First-principles data

crystal & space group & case & theory & remark & result & observed \\
\hline
monoclinic NiAl2 & C2/m & ε_biax = -2.25% in the (001) plane, all other strains zero & EAM (force field) & - & E_strained − E_unstrained 15.66 meV/atom; average in-plane stress (σxx + σyy)/2 (tensile > 0) -9.116 GPa & - \\
orthorhombic As2SiO5 & Cmc2_1 & - & SevenNet-l3i5 (machine-learned potential) & - & E_f -1.70 eV atom⁻¹ & - \\
HgZn5STe5 & P3m1 & - & PET-MAD-S 1.6 (machine-learned potential) & - & bulk elastic modulus 48 GPa & - \\
cubic Ba4Sb3 & I-43d & - & GGA-PBEsol & - & calculated band gap Eg 0.00 eV & - \\
trigonal Sn3GeSi2 & P3m1 & - & HSE03 & - & calculated band gap Eg 0.32 eV & - \\
trigonal S & P3_121 & - & SevenNet-0 (machine-learned potential) & doubtful: it relaxed to a cell whose proportions differ from the given one's by over 8% & bulk elastic modulus 3 GPa & S (orthorhombic, Fddd): bulk modulus 7.7 GPa \\
rhombohedral MgGeN2 & R-3m & (0001) in-plane biaxial strain of +2% & GGA-PBEsol & - & V/N 9.8 Å³ per atom & - \\
monoclinic CsH2PO4 & P2_1/m & applied [001]–[010] shear of +3.38% & LDA & doubtful & directional harmonic mean hole mass ⟨1/mh*⟩⁻¹ 5.334 mₑ & - \\
trigonal LiInTe2 & P3m1 & - & LDA & - & lowest zone-center optical phonon frequency (negative if imaginary) 24.04 cm⁻¹ & - \\
trigonal MgZn2Te3 & P3m1 & - & PBEsol+D3(BJ) & - & effective mass of electrons 0.10 mₑ & - \\
VO2 & Imma & spins alternating (100) planes & GGA-PBEsol & - & density 2.947 g/cm3; nearest-neighbor distance averaged over all atoms 1.791 Å & VO2 (P21/c): density 4.65 g/cm³ \\
Zr3Nb2N5 & R-3m & at 3 GPa & MACE-MPA-0 (machine-learned potential) & - & V/N 11.6 Å³ per atom & - \\
Bi3SbTe6 & - & sheet, -2.4% biaxial strain in its plane & GGA-PBE & - & E_vac − E_VBM 4.95 eV & - \\
cubic Pb2HfTiO6 & Fm-3m & (001) in-plane biaxial strain of -1.5% & GGA-PBEsol & - & E_strained − E_unstrained 7.315 meV/atom; average in-plane stress (σxx + σyy)/2 (tensile > 0) -5.953 GPa & - \\
cubic CsPbI3 & Pm-3m & in the CsPbBr3 lattice & vdW-DF-cx & - & calculated band gap Eg 0.53 eV & - \\
tetragonal NbAs & I4_1md & - & RPBE & - & C44 82.31 GPa; Poisson's ratio νH in the Hill approximation 0.269; longitudinal sound speed in the polycrystalline material 5.884 km/s; transverse wave speed cT in a polycrystalline solid 3.310 km/s; θD from the mean sound velocity 417.3 K & Debye temperature 450 K (Weyl semimetal phase, single crystal, calorimetric, thermal relaxation calorimetry) \\
B2 CoAl & - & - & RPBE & - & electronic density of states near the Fermi level (within about 0.2 eV) 0.445 states/eV per atom & - \\
orthorhombic TaWRu & Amm2 & - & GGA-PBEsol & - & E_f -0.05 eV atom⁻¹ & - \\
Mn3Fe5 & Cmm2 & at 12 GPa & GGA-PBEsol & - & magnetization M 1.51 Bohr magnetons per atom & - \\
cubic GdPt4In & F-43m & (001) in-plane biaxial strain of +1.5% & GGA-PBEsol & - & magnetization M 1.16 Bohr magnetons per atom & - \\
CdMnCl4 & - & freestanding sheet, uniaxial strain εyy = +1%, y in-plane and ⊥ shortest lattice vector & GGA-PBEsol & - & a-axis lattice constant 3.703 Å; cell parameter along the b axis 6.531 Å; nearest-neighbor distance averaged over all atoms 2.541 Å; z_max − z_min of the atomic positions 2.830 Å; shortest bond length from Cd to its first coordination sphere 2.607 Å; largest Cd–ligand distance in the first coordination shell 2.639 Å & - \\
GaAlO3 & Cm & -0.8% biaxial strain in the (001) plane & HSE06@PBE & - & calculated minimum direct band gap 4.987 eV & GaAlO3 (alloy, R-3c): band gap 6.45 eV (film, XPS energy-loss onset) \\
orthorhombic Au3Se2 & Cmm2 & in the Cu3Se2 lattice & GGA-PBE & - & electronic density of states near the Fermi level (within about 0.2 eV) 0.481 states/eV per atom & - \\
orthorhombic Sb2Co2Ga2O9 & Pbam & - & PBE+U & - & magnetization M 0.00 Bohr magnetons per atom & - \\